{"compound": "Ag2 Ca2 In1 O12 V3", "space_group": "Cc, #9", "method": "r2SCAN", "formation energy [eV atom⁻¹]": -2.37}
{"compound": "Sr4SbTe2Br", "space_group": "I4/mmm", "method": "r2SCAN+rVV10", "formation energy [eV atom⁻¹]": -1.88}
{"compound": "Ga1 Hf1 Pt1", "space_group": "P-62c, #190", "method": "r2SCAN", "formation energy [eV atom⁻¹]": -1.04}
{"compound": "TaO(AsO4)", "space_group": "Pca21", "method": "r2SCAN", "formation energy [eV atom⁻¹]": -2.22}
{"compound": "Ga1 Hf4 N2 Pb2", "space_group": "P-6m2, #187", "method": "r2SCAN", "formation energy [eV atom⁻¹]": -0.95}
{"compound": "C3 Mg1 Nb3", "space_group": "I4_132, #214", "method": "r2SCAN", "formation energy [eV atom⁻¹]": -0.31}
{"compound": "Al2 B2 O7 Sr1", "space_group": "P2_1/m, #11", "method": "r2SCAN", "formation energy [eV atom⁻¹]": -3.00}
{"compound": "cubic perovskite PbTiO3", "experiment": "PbTiO3 (P4mm): formation enthalpy -1194 kJ/mol (298 K, Kubaschewski's thermochemical tables)", "method": "r2SCAN", "formation energy [eV atom⁻¹]": -2.51}
{"compound": "SbSeBr", "space_group": "P321", "method": "r2SCAN+D4", "formation energy [eV atom⁻¹]": -0.43}
{"compound": "Al8 Pd1 Ti2", "space_group": "P4/mmm, #123", "method": "r2SCAN", "formation energy [eV atom⁻¹]": -0.45}
{"compound": "Ga11 Hf24 Os30", "space_group": "I4/m, #87", "method": "r2SCAN", "formation energy [eV atom⁻¹]": -0.64}
{"compound": "Si2 Ta1 Zr2", "space_group": "Cmmm, #65", "method": "r2SCAN", "formation energy [eV atom⁻¹]": -0.81}